Computed values

When Cs2 Se2 Te1 Ti1 (space group Cmcm) is calculated with r²SCAN+rVV10, the hole eff. mass (c direction) is 0.30 m0, the effective mass of holes in the b direction is 1.2 m0 and the hole effective mass along a is 13 m0.
We ran DFT-r2SCAN on Pd1 Pt1 V1 (space group Cmcm) and found that its V-projected spin moment magnitude from a calculation with spin-orbit coupling is 1.34 Bohr magnetons.
We ran DFT-r2SCAN on KPuP2S7 (space group P21/c) and found that its spontaneous magnetization is 0.21 T.
Experimentally, GeO2 (rutile, P42/mnm) has a band gap of 4.68 eV and a band gap of 4.6 eV (single crystal, spectroscopic ellipsometry). We ran GW (G₀W₀@r²SCAN) on alpha-cristobalite GeO₂ and found that its computed smallest direct band-gap energy Eg,dir is 6.79 eV, its Z_VBM is 0.78, its Z factor at the conduction band edge is 0.85, its computed Eg (with SOC) is 6.79 eV and its computed SOC-corrected minimum direct gap is 6.79 eV.
We ran r²SCAN+rVV10 on rhombohedral Bi2Se3 (space group R-3m) and found that its Vzz at the Bi nucleus is 1.56 ×10²¹ V/m², its quadrupole asymmetry parameter for bismuth is 0.00, its magnitude of the Bi quadrupole coupling constant is 15.9 MHz and its highest Bi NQR frequency is 2.66 MHz.
We ran r²SCAN+rVV10 on Fe1 Ni1 Se4 (space group C2/m) and found that its plasma frequency is 2.34 eV, its root mean square (RMS) electron velocity on the Fermi surface is 2.80 ×10⁵ m/s, its interconnect figure of merit ρλ is 29.3 ×10⁻¹⁶ Ω m², its minimum plasma energy ħω_p is 1.38 eV, its largest principal value of ωp is 2.74 eV and its ρλ product along the best axis is 22.0 ×10⁻¹⁶ Ω m².
When MnN (space group Pmmn) is calculated with DFT-r2SCAN, the computed energy gap is 0.00 eV.
We ran r²SCAN + SOC on K2 Mg1 Te2 (space group Ibam) and found that its valence-band spin splitting Δv is 0.00 meV, its α (VB spin splitting) is 0.00 eV Å, its magnitude of the conduction-band spin splitting is 0.00 meV and its conduction-band spin-splitting coefficient α is 0.00 eV Å.
We ran DFT-r2SCAN on Zr6C2ON3 (space group C2/m) and found that its E_f is -1.82 eV atom⁻¹.
When Cu3 Zn2 (space group C2/m) is calculated with DFT-r2SCAN, the unscreened Drude plasma energy is 9.31 eV, the smallest principal value of unscreened ħω_p is 8.69 eV, the lowest volume plasmon energy Ep is 11.41 eV, the quasi-static Q_LSPR (−ε1/ε2) at 633 nm is 7.6, the solar absorptivity of the opaque material is 16 % and the T_vis of a 10 nm film is 59 %.
When RhAu3Zn4 (space group P4/mmm) is calculated with DFT-r2SCAN, the closest Rh–Zn contact distance is 2.59 Å and the closest Au–Zn contact distance is 2.72 Å.
We ran DFT-r2SCAN on Eu1 H9 Re1 (space group Cmcm) and found that its E_f is -0.30 eV atom⁻¹.
When Al2 Ga1 Hf3 Ni1 Pd2 (space group Amm2) is calculated with DFT-r2SCAN, the magnitude of the Pd quadrupole coupling constant is 178 MHz, the highest Pd NQR frequency is 52.5 MHz, the Vzz at the Ga nucleus is -2.94 ×10²¹ V/m², the quadrupole asymmetry parameter for gallium is 0.62, the magnitude of the Ga quadrupole coupling constant is 12.2 MHz and the highest Ga NQR frequency is 6.46 MHz.
When Ca6CuSb2 (space group P-62m) is calculated with r²SCAN+rVV10 (remark: metallic, and in good metals electrons carry most of the heat), the ratio of bulk modulus to shear modulus is 1.48, the longitudinal wave velocity is 4.60 km s⁻¹, the shear sound velocity is 2.75 km s⁻¹, the vm is 3.04 km s⁻¹, the θ_Debye is 291 K and the minimum lattice contribution to the thermal conductivity is 0.58 W/mK.
We ran r²SCAN+U on As2 Mn1 O6 (space group P3̄1m) and found that its electron mass m* in the basal (ab) plane is 0.34 m0 and its c-axis electron effective mass is 0.47 m0.
We ran r²SCAN+U shifted to the HSE06 gap on Mn1 O7 Sc3 (space group P2₁) and found that its refractive index n (λ → ∞) is 2.53, its ion-clamped dielectric constant is 6.42, its 589 nm refractive index is 2.98, its birefringence Δn at long wavelengths is 0.522, its Δn(589 nm) is 1.100 and its direct absorption onset at α = 1 μm⁻¹ is 1.81 eV.
We ran DFT-HSE06 on C₃₀H₁₈F₄ (space group P1̄) and found that its computed energy gap is 2.04 eV.
We ran DFT-HSE06 on La2TmInO6 (space group P21/c) (remark: 4f levels left out) and found that its computed energy gap is 5.65 eV.
When N3 Pr3 Se2 Si1 (space group R3̄) is calculated with DFT-r2SCAN, the selenium 4p occupation number per atom is 4.7 and the mean energy of the filled selenium 4p states measured from the valence band edge is -1.53 eV.
When Ag1 Au3 Zn1 (space group P1̄) is calculated with DFT-r2SCAN, the closest Au–Zn contact distance is 2.68 Å and the nearest-neighbour Ag–Ag distance is 2.80 Å.
In the lab, IrN2 (P21/c) shows a bulk modulus of 428 GPa. We ran DFT-r2SCAN on arsenopyrite-type IrN₂ and found that its modulus of rigidity is 226 GPa, its Young's modulus of elasticity is 562 GPa, its transverse contraction ratio is 0.25, its mass density is 13.3 g cm⁻³, its bulk modulus B is 365 GPa and its AU is 0.77.
When HfNiIrAl (space group F-43m) is calculated with DFT-r2SCAN, the mean atoms-in-molecules (AIM) charge on Hf is 1.70 e, the mean atoms-in-molecules (AIM) charge on Ni is -0.64 e, the mean atoms-in-molecules (AIM) charge on Ir is -2.84 e and the mean atoms-in-molecules (AIM) charge on Al is 1.78 e.
When N1 O1 P1 (space group Cc) is calculated with DFT-HSE06, the computed smallest direct band-gap energy Eg,dir is 6.97 eV and the computed Eg (with SOC) is 6.84 eV.
We ran r²SCAN+rVV10 on Bi1 Te1 Y1 (space group I4/mmm) and found that its real dielectric function ε1(633 nm) is 6.9 and its imaginary relative permittivity (2nk) at 633 nm is 6.1.